Simulation summary

GaAl4InP3Sb3 (Pm) | DFT-r2SCAN | bulk modulus K: 67 GPa
Rb5TlCl2Br4 (Cm) | DFT-PBEsol | volume per atom: 37.5 Å³/atom
(11-20) SrGa5 surface (P6/mmm), 11.4 Å thick film | PET-OMat-S (machine-learned potential) | specific surface energy: 0.48 J/m²
kotulskite (palladium monotelluride) (P6_3/mmc), Sn on the Te site, site fraction 1/16 | OFR2 | near-Fermi-level density of states (DOS, window half-width ≈ 0.4 eV): 0.536 states/eV per atom
Mo2GaC MAX phase (P6_3/mmc), Br on the C site, site fraction 1/8 | DFT-r2SCAN | lattice constant a: 3.106 Å | cell parameter along the c axis: 13.24 Å | mean dopant-site bond length (CN = 6): 2.563 Å | volumetric strain based on volume per atom: 4.431 %
InAlN2 (R3m) | HSE03 | calculated maximum bandgap in the neighbourhood of the Fermi energy: 1.472 eV | calculated energy of the lowest unoccupied state relative to the highest occupied state: 1.472 eV; vs lab value: Al0.5In0.5N (alloy, wurtzite, P63mc): optical gap 2.56 eV (film, sputtered on sapphire, degenerate n-type 10^20-10^21 cm-3, Burstein-Moss shifted)
Ruddlesden-Popper K3Cu2F7, neutral F vacancy (site 3 of 3), 24-site supercell, all Δμ = 0 relative to the elemental phases | DFT-PBEsol | E_f: 3.10 eV
zinc-blende AlP (F-43m) | DFT (LDA) | volume per atom: 20.1 Å³/atom
(0001) YZr3 surface (P6_3/mmc), 10.4 Å thick film | vdW-DF2 | work function: 3.07 eV
Nb2TiSiC4 (P3m1) | DFT-r2SCAN | near-Fermi-level density of states (DOS, window half-width ≈ 0.4 eV): 0.414 states/eV per atom
dicalcium nitride hydride (Ca2NH) (Fd-3m) | DFT-r2SCAN | lattice constant a: 10.06 Å; vs lab value: a = 10.138 Å (293 K, diffraction)
ScFe5 (P6/mmm) | TASK | total magnetic moment per atom: 1.91 μB per atom
BaGeP2 (I-42d) | DFT-PBEsol | formation energy from the elements: -0.59 eV per atom
ζ-diniobium pentoxide, Y on the Nb site, dopant: Y, 25% | DFT-r2SCAN | total spin moment ms of the cell: 2 Bohr magnetons | max. atomic spin moment ms: 0.814 Bohr magnetons
(10-10) Y3PdIn2Al3 surface (P-62m), 6.2 Å thick film | vdW-DF3-opt2 | near-Fermi-level density of states (DOS, window half-width ≈ 0.2 eV): 0.994 states/eV per atom
anti-CdI2-type dititanium monoxide, Re on the Ti site, site fraction 1/18 | DFT-r2SCAN | near-Fermi-level density of states (DOS, window half-width ≈ 0.4 eV): 0.413 states/eV per atom